Calculated properties

In the lab, unstrained SrTiO3 (Pm-3m) shows a volume of 11.91 Å³/atom (diffraction). cubic perovskite STO (ε$_{biax}$ = -1.5% in the (001) plane) was studied in MACE-MPA-0 (machine-learned potential), where its atomic volume equals 12 A^3/atom.
cubic Cr$_{4}$C$_{3}$N in Pm$\bar{3}$m, #221 was studied in PBE (remark: not the ground state; doubtful: it includes the strain energy of another functional's geometry), where its E$_{form}$ equals 0.0 eV/atom.
Within PET-OMat-S (machine-learned potential), orthorhombic CdInAlO$_{4}$ in Imma, #74 (ε$_{biax}$ = +1.2% in the (001) plane) is found to have an E$_{strain}$ of 1.668 meV/atom and a mean in-plane stress (negative in compression) of 1.741 GPa.
Within LDA, hexagonal MoC$_{2}$ in P6$_{2}$22, #180 (remark: doubtful: it includes the strain energy of another functional's geometry) is found to have an E$_{form}$ of 1.2 eV/atom.
Within SCAN, Al5P2As2Sb in I-4m2 (on the lattice of Ga5P2As2Sb) is found to have an electron effective mass of 0.36 m_e.
Within PBEsol, MnFeCo6 in Fm-3m is found to have a total magnetic moment per atom of 1.7 μB per atom.
Within LDA, trigonal VSn$_{2}$S$_{6}$ in P$\bar{3}$m1, #164 is found to have a total magnetic moment per atom of 0.1 μB per atom.
orthorhombic Ge$_{2}$ZrHfO$_{6}$ in Pmm2, #25 was studied in MACE-MPA-0 (machine-learned potential), where its atomic volume equals 14 A^3/atom.
tetragonal AlGa$_{2}$P$_{2}$As in I$\bar{4}$m2, #119 was studied in PET-OMAD-S (machine-learned potential), where its single-crystal elastic constant C44 equals 55.78 GPa.
monoclinic CrTiCN in Pm, #6 was studied in HSEsol, where its total magnetic moment per atom equals 0.0 μB per atom.
In experiments on LaOs4Sb12 (Im-3), a = 9.303 Å (filled skutterudite). skutterudite LaOs$_{4}$Sb$_{12}$ was studied in r²SCAN, where its a-axis length equals 9.367 Å, its density ρ equals 9.540 g/cc, its average distance from each atom to its closest neighbor equals 2.689 Å, its shortest Os–neighbor distance in the first coordination shell equals 2.638 Å and its maximum first-shell Os–neighbour separation r$_{max}$ equals 2.638 Å.
When BaMnSb2 (I4/mmm) at ambient pressure is measured, a = 4.53, c = 24.34 Å (diffraction). BaMnSb2 in I4/mmm (at 4 GPa) was studied in PBEsol, where its a-axis length equals 4.288 Å, its lattice parameter c equals 23.20 Å, its density ρ equals 6.785 g/cc, its average distance from each atom to its closest neighbor equals 2.934 Å, its shortest Sb–neighbor distance in the first coordination shell equals 2.646 Å and its maximum first-shell Sb–neighbour separation r$_{max}$ equals 3.032 Å.
Within PBE, a sheet of Ge2TeSe (+2% uniaxial strain along a shortest lattice vector, other dimensions held) is found to have an ionisation energy of 4.6 eV.
tetragonal La$_{2}$Ti$_{2}$O$_{5}$Se in P4/mmm, #123 was studied in LAK, where its DOS within ~0.2 eV of E$_{F}$ equals 0.368 states/eV per atom.
Tl2LiFeF6 in P-3m1 was studied in PBE, where its atomic volume equals 16 A^3/atom.
Within r²SCAN, Be2SnSiN4 in I-42m (remark: doubtful: it includes the strain energy of another functional's geometry) is found to have an E − E(I$\bar{4}$ ordering) of -23.09 meV/atom.
In the lab, unstrained CrSBr (orthorhombic layered van der Waals, Pmmn) shows a saturation moment per atom of 0.9167 μB (single crystal, in a saturating field, magnetization). Within rev-vdW-DF2, orthorhombic CrSBr (chromium sulfide bromide) in Pmmn, #59 (-0.8% uniaxial deformation along [001]) is found to have a total magnetic moment per atom of 1.0 μB per atom.
Experimentally, NaNO3 (R-3c) has a highest zone-centre phonon of 1384 cm⁻¹ (powder, film, micro-Raman). nitratine (sodium nitrate) in R$\bar{3}$c, #167 (ε$_{biax}$ = +1.5% in the (0001) plane) was studied in PBEsol (remark: without LO-TO splitting), where its highest-frequency Γ mode without LO–TO splitting equals 1409 cm^-1.
Within PBE, a sheet of V2Se3Te (-2.4% biaxial strain in its plane) is found to have an average distance from each atom to its closest neighbor of 2.512 Å, an out-of-plane distance between the outermost atoms of 3.514 Å, a shortest Te–neighbor distance in the first coordination shell of 2.707 Å and a maximum first-shell Te–neighbour separation r$_{max}$ of 2.728 Å.
orthorhombic TaWMo$_{2}$P$_{4}$ in Pmm2, #25 (ε$_{biax}$ = -0.8% in the (001) plane) was studied in PBE, where its DOS within ~0.2 eV of E$_{F}$ equals 0.379 states/eV per atom, its E$_{strain}$ equals 2.753 meV/atom and its mean in-plane stress (negative in compression) equals -3.619 GPa.
Within PBE, ilmenite-type MnNiO3 in R-3 (remark: not the ground state) is found to have an atomic volume of 10 A^3/atom.
monoclinic Pt$_{2}$Pd$_{2}$GeSi$_{3}$ in Pm, #6 was studied in PET-OMAD-S (machine-learned potential), where its bulk modulus B$_{0}$ equals 165 GPa.
Within HSE06, a 2D form of NdLaSe$_{6}$ is found to have a total magnetic moment per atom of 0.4 μB per atom.
A 2D form of BN (boron nitride) was studied in r2SCAN+rVV10, where its calculated direct gap E$_{g}$,dir equals 5.367 eV.
hexagonal Hg$_{2}$SSe in P6$_{3}$mc, #186 was studied in PBE, where its single-crystal elastic constant C44 equals 11.77 GPa, its Hill-averaged Poisson ratio equals 0.361, its polycrystalline longitudinal sound velocity equals 2.968 km/s, its polycrystalline shear wave velocity equals 1.384 km/s and its θ$_{D}$ from elastic constants equals 150.9 K.
Y2O2Te in I4/mmm (+2% biaxial strain in the (001) plane) was studied in PBEsol, where its static dielectric constant equals 28.
Within PBEsol, a sheet of SnSe (+1% biaxial strain in its plane) is found to have a calculated direct gap E$_{g}$,dir of 1.055 eV.
Within PBE, orthorhombic MnFe$_{6}$Pt in Cmmm, #65 (P = 4.5 GPa) is found to have a total magnetic moment per atom of 2.1 μB per atom.
Hf2TiRuN4 in Pmmm was studied in PBE, where its DOS within ~0.2 eV of E$_{F}$ equals 0.484 states/eV per atom, its Hill-averaged shear modulus G$_{H}$ equals 102.0 GPa, its Hill Young's modulus E$_{H}$ equals 272.0 GPa, its Hill-averaged Poisson ratio equals 0.333, its polycrystalline longitudinal sound velocity equals 6.156 km/s and its polycrystalline shear wave velocity equals 3.079 km/s.
orthorhombic MgAl$_{3}$ in Cmmm, #65 was studied in MACE-MPA-0 (machine-learned potential) (remark: without LO-TO splitting), where its highest-frequency Γ mode without LO–TO splitting equals 288 cm^-1.
orthorhombic BaPbZr$_{2}$O$_{6}$ in Pmm2, #25 (+1.5% uniaxial deformation along [001]) was studied in LDA (remark: doubtful), where its average distance from each atom to its closest neighbor equals 2.148 Å and its shortest Ba–neighbor distance in the first coordination shell equals 2.815 Å.
Within PBEsol, L12 Pt$_{3}$Al (-1.5% uniaxial deformation along [110]) is found to have a DOS within ~0.2 eV of E$_{F}$ of 0.646 states/eV per atom, a ⟨v$_{F}$⟩ of 3.893 10⁵ m/s, an E$_{strain}$ of 3.616 meV/atom and a σ$_{uniaxial}$ (tensile > 0) of -5.104 GPa.